First-principles data

We ran r2SCAN meta-GGA on the Ce-Ir compound CeIr3 (R-3m, no. 166) (-0.8% [11-20] uniaxial strain) (remark: doubtful: the cells may differ in a second way, such as a distortion that only some of them made, so their differences needn't come from the stated change) and found that its c-axis length is 26.44 angstrom, its average distance from each atom to its closest neighbor is 2.713 angstrom, its d_min(Ir–first shell) is 2.611 angstrom and its distance from iridium to the furthest atom in its first coordination sphere is 3.557 angstrom. Measurements on unstrained CeIr3 (R-3m) find a = 5.29, c = 26.22 Å (diffraction).
When antiperovskite Ba3SnO (Pm-3m) (-3% biaxial strain in the (001) plane) is calculated with PET-MAD-S 1.6 (machine-learned potential), the volume per atom is 31 A^3/atom. In the lab, unstrained Ba3SnO (Pm-3m) shows a volume of 32.34 Å³/atom (diffraction).